GeSSe, Se$_{S}^{0}$ in a sheet, 48-atom cell / GGA-PBE (remark: doubtful) / E$_{vac}$ − E$_{CBM}$: 5.90 eV
cubic thallium(I) iodide (TlI) (Fm-3m), (110) facet, 12.6 Å film / GGA-PBE / E$_{vac}$ − E$_{CBM}$: 3.22 eV [experiment: TlI (Cmcm): electron affinity 3 eV]
trigonal SnGe$_2$SeTe$_2$ (P3m1), (11-20) facet, 6.3 Å film / HSE06@PBE / E$_{vac}$ − E$_{CBM}$: 4.09 eV
t-zirconium dioxide, (100) facet, 10.8 Å film / LDA / E$_{vac}$ − E$_{CBM}$: 2.70 eV [experiment: ZrO2 (phase not stated): electron affinity 2.5 eV]
gamma-tin(II) fluoride, (001) facet, 12.4 Å film / GGA-PBEsol / E$_{vac}$ − E$_{CBM}$: 2.31 eV
monoclinic ordered W$_{0.5}$Mo$_{0.5}$S$_{1.5}$Se$_{0.5}$ (Pm), 2D slab, 2 layers / r2SCAN+rVV10 (remark: doubtful) / E$_{vac}$ − E$_{CBM}$: 4.44 eV
Ge5Si (Imm2), (010) surface, 18.1 Å film, hydrogen-capped / r²SCAN / E$_{vac}$ − E$_{CBM}$: 3.52 eV
trigonal Ga$_3$AsSb$_2$ (P3m1), (11-20) facet, 8.6 Å film / GGA-PBEsol / E$_{vac}$ − E$_{CBM}$: 3.87 eV
alpha-PbO2-type SnO2 (Pbcn), (010) surface, 11.7 Å film / GGA-PBE / E$_{vac}$ − E$_{CBM}$: 6.27 eV [experiment: SnO2 (P42/mnm): electron affinity 4.9 eV]
wurtzite aluminum nitride, (11-20) facet, 6.2 Å film / HSE06@PBE / E$_{vac}$ − E$_{CBM}$: 2.68 eV [experiment: AlN (P63mc): electron affinity 1.9 eV]
tin(IV) selenide (SnSe$_2$), 2D slab / HSE06 / E$_{vac}$ − E$_{CBM}$: 5.14 eV
matlockite-type BaFCl, (100) facet, 11.1 Å film / GGA-PBE / E$_{vac}$ − E$_{CBM}$: 1.19 eV
tetragonal bismuth oxytelluride (Bi$_2$O$_2$Te) (I4/mmm), (100) facet, 3.9 Å film / LDA / E$_{vac}$ − E$_{CBM}$: 4.06 eV
tetragonal gold monobromide (AuBr) (P4$_2$/ncm), 2D slab, 2 layers / MS2 / E$_{vac}$ − E$_{CBM}$: 3.41 eV
LiCuClBr (P3m1), (11-20) surface, 7.8 Å film / GGA-PBEsol / E$_{vac}$ − E$_{CBM}$: 2.92 eV
rhombohedral LuCsS$_2$ (R-3m), (11-20) facet, 6.0 Å film / GGA-PBE / E$_{vac}$ − E$_{CBM}$: 2.04 eV
SnPtS3Se (Pm), sheet, 2 layers / HSE06@PBE (remark: doubtful) / E$_{vac}$ − E$_{CBM}$: 4.97 eV
tetragonal HgK$_2$O$_2$ (I4/mmm), (100) facet, 7.8 Å film / revPBE+D3(BJ) / E$_{vac}$ − E$_{CBM}$: 1.38 eV
tetragonal lead monoxide, 2D slab, 1 layer / rev-vdW-DF2 / E$_{vac}$ − E$_{CBM}$: 2.32 eV
vacancy-ordered double perovskite Rb2SnBr6 (Fm-3m), (111) surface, 12.3 Å film / r²SCAN / E$_{vac}$ − E$_{CBM}$: 4.72 eV
InCl (Cmcm), (001) surface, 9.0 Å film / GGA-PBE / E$_{vac}$ − E$_{CBM}$: 3.29 eV
zinc-blende BP (F-43m), (110) surface, 6.4 Å film / PBEsol+D3 / E$_{vac}$ − E$_{CBM}$: 5.24 eV
monoclinic PtSnS$_2$Se$_2$ (C2/m), 2D slab, 1 layer / rev-vdW-DF2 / E$_{vac}$ − E$_{CBM}$: 4.80 eV
alpha-SnSe (Pnma), sheet, 2 layers / HSE06@PBE / E$_{vac}$ − E$_{CBM}$: 3.37 eV [experiment: SnSe (orthorhombic (GeS-type, Pnma)): electron affinity 4.03 eV ((100) face, photoemission plus optical absorption)]
hexagonal gallium(II) selenide (GaSe) (P-6m2), 2D slab, 4 layers / LDA / E$_{vac}$ − E$_{CBM}$: 4.50 eV [experiment: GaSe (phase not stated): electron affinity 3.35 eV]
B1 scandium mononitride, (001) facet, 9.0 Å film / optB88-vdW / E$_{vac}$ − E$_{CBM}$: 3.70 eV
monoclinic ordered Sc$_{0.75}$Al$_{0.25}$N (P2$_1$/m), (010) facet, 4.6 Å film / GGA-PBEsol / E$_{vac}$ − E$_{CBM}$: 2.45 eV
trigonal SnCSi (P3m1), (11-20) facet, 3.6 Å film / HSE06 / E$_{vac}$ − E$_{CBM}$: 3.78 eV
Bi$_5$SbTe$_3$Se$_6$, 2D slab / HSE06 (remark: doubtful) / E$_{vac}$ − E$_{CBM}$: 4.66 eV
monoclinic ordered Bi$_2$S$_{1.5}$Te$_{1.5}$ (Cm), (010) facet, 4.2 Å film / LDA / E$_{vac}$ − E$_{CBM}$: 3.48 eV
AlGaO$_3$, slab model of the (100) surface, about 12 Å thick (on the ordered crystal's own axes) / revPBE / E$_{vac}$ − E$_{CBM}$: 3.59 eV
hexagonal CaCdAsCl (P-6m2), (11-20) facet, 9.3 Å film / GGA-PBE / E$_{vac}$ − E$_{CBM}$: 3.00 eV